compound, symmetry, system, method, remark, volume [Å³ per atom], lab value
ordered Sn0.75Ge0.25O2, C2/m, -3% uniaxial strain along [100], PBE, -, 11.7, -
ordered NiGe0.25Si0.75, P21, -, PET-OMat-S (machine-learned potential), doubtful: it relaxed to a cell whose proportions differ from the given one's by over 8%, 12.5, -
β-SrSi2, -, +2.4% uniaxial strain along [001], r2SCAN, -, 23.1, unstrained SrSi2 (I41/amd): volume = 22.63 Å³/atom (diffraction)
In2S3, R-3, -, r2SCAN, -, 23.1, In2S3 (R-3c): volume = 21.83 Å³/atom (diffraction)
ordered LiBa0.5Sr0.5Br3, P4/mmm, -, PET-MAD-S 1.6 (machine-learned potential), -, 27.0, -
wurtzite ZnO, P63mc, -, PBEsol, -, 11.8, "volume = 11.90 Å³/atom (293 K, diffraction)"
TaNbN2, Pm, +2% biaxial strain in the (001) plane, PBE, -, 11.3, -
ordered Si0.5Ge0.5, Ama2, -, LDA, -, 20.6, -
19H-SiC, P3m1, -, Tersoff (force field), -, 9.8, volume = 10.34 Å³/atom (diffraction)
PdS2, Pbca, -0.8% biaxial strain in the (001) plane, vdW-DF-C09, doubtful: it relaxed to a cell whose proportions differ from the given one's by over 8%, 17.5, unstrained PdS2 (Pbca): volume = 18.99 Å³/atom (diffraction)
Li4AsH, I41/a, -2.25% uniaxial strain along [001], r2SCAN+D3(BJ)-ATM, -, 14.6, -
rutile-type MnF2, -, -, LDA+U, -, 12.5, volume = 13.11 Å³/atom (diffraction)